{"formula": "AuBiSr", "sg": "F-43m", "xc": "MACE-MPA-0 (machine-learned potential)", "volume [Å³/atom]": 31.1, "lab value": "AuBiSr (P63/mmc): volume 28.80 Å³/atom (diffraction)"}
{"formula": "HgPbSe3Sn", "sg": "P3m1", "xc": "PET-MAD-S 1.6 (machine-learned potential)", "volume [Å³/atom]": 26.8}